Within MN12-SX, Mg2CdZnTe4 in Pmm2 (+3.38% shear strain between [010] and [100]) is found to have a calculated minimum vertical band gap of 2.317 eV.

Within GW (G0W0@HSE06), GaN in P42/mnm is found to have a calculated minimum vertical band gap of 3.575 eV. Measurements on GaN (wurtzite, P63mc) find a band gap of 3.4 eV (at Γ).

Within PBEsol+D3, MgZnO2 in R3m (+2.4% biaxial strain in the (10-10) plane) is found to have a calculated minimum vertical band gap of 1.468 eV. In the lab, MgZnO2 (alloy, P63mc) shows a band gap of 4.5 eV (film).

Sr2AuSb in Fm-3m was studied in r²SCAN0, where its calculated minimum vertical band gap equals 1.781 eV.

hexagonal zinc telluride in P6_3mc (+1% biaxial strain in the (11-20) plane) was studied in PBEsol, where its calculated minimum vertical band gap equals 1.136 eV. When ZnTe (P63mc) is measured, the band gap is 2.3 eV (nanostructure, micro-photoluminescence of single nanowires at room temperature).

thortveitite (Sc2Si2O7) in C2/m (at 6 GPa) was studied in PBEsol, where its calculated minimum vertical band gap equals 4.748 eV.

CdInGaSe2Te2 in C2 (at 2 GPa) was studied in HISS, where its calculated minimum vertical band gap equals 2.171 eV.

Within CAM-B3LYP, Mg2PbSiAs4 in I-4 is found to have a calculated minimum vertical band gap of 3.622 eV, a G_Hill of 31.96 GPa, a VRH Young's modulus of 81.09 GPa, an elastic stiffness coefficient c11 of 89.32 GPa, an elastic stiffness coefficient c12 of 41.99 GPa and an elastic stiffness coefficient c13 of 45.19 GPa.

Na2AuCuSe2 in C2/m was studied in LDA, where its calculated minimum vertical band gap equals 0.577 eV.

Within r²SCAN+D4, AuSbS2 in Pm is found to have a calculated minimum vertical band gap of 0.935 eV.

Sc7GaN8 in I4/mmm was studied in HSE06, where its calculated minimum vertical band gap equals 1.157 eV.

Within HSE06, CsZnTlF4 in I4mm (+3% uniaxial strain along [001]) is found to have a calculated minimum vertical band gap of 5.647 eV.

Within HSE06, BeZn4Te5 in R3m is found to have a calculated minimum vertical band gap of 2.509 eV.

distrontium germanide in Fm-3m (-1.5% uniaxial strain along [111], other dimensions held) was studied in MGGAC, where its calculated minimum vertical band gap equals 0.740 eV.

Within LDA, Ba3MoO6 in C2/m is found to have a calculated minimum vertical band gap of 2.403 eV.

Within MGGAC, platinum monosulfide in P4_2/mmc (+2.25% shear strain between [001] and [100]) is found to have a calculated minimum vertical band gap of 1.238 eV. As measured, unstrained PtS (P42/mmc) has an optical gap of 0.8 eV (298 K).